DFT results

According to MACE-MPA-0 (machine-learned potential), RbK2LaBr6 [R3] has a mean atomic volume of 43.6 Å3/atom.
At the DFT-LDA level, KClF6 [R-3] shows a mean atomic volume of 12.6 Å3/atom.
At the HSE level, CrRh2 [P63/mmc] (+2% biaxial strain in the (11-20) plane) shows a mean atomic volume of 13.2 Å3/atom.
At the vdW-DF2 level, Li6NO5I [F-43m] shows a mean atomic volume of 11.4 Å3/atom.
According to GGA-PBEsol, cesium titanium iodide (Cs2TiI6) [Fm-3m] has a mean atomic volume of 40.5 Å3/atom.
According to r²SCAN, NbMnRuIr [F-43m] (+0.5% biaxial strain in the (111) plane) has a mean atomic volume of 15.1 Å3/atom.
When BiNbO4 (P-1) is measured, the volume is 13.55 Å³/atom (diffraction). According to PET-OMat-S (machine-learned potential), bismuth niobate (BiNbO4) [Pbcn] has a mean atomic volume of 14.7 Å3/atom.
At the PET-MAD-S 1.6+D3(BJ) (machine-learned potential) level, RbRhS2 [R3m] shows a mean atomic volume of 20.8 Å3/atom.
According to HSE, Sr4SbBiO [I4mm] has a mean atomic volume of 31.3 Å3/atom.
According to GGA-PBEsol, CsAgS [P4/nmm] has a mean atomic volume of 26.5 Å3/atom.
At the LC-ωPBE level, MgPb2SnSe4 [P2/m] shows a mean atomic volume of 26.2 Å3/atom.
According to r2SCAN+SOC, InCdBiBr2Cl4 [C2] has a mean atomic volume of 33.2 Å3/atom.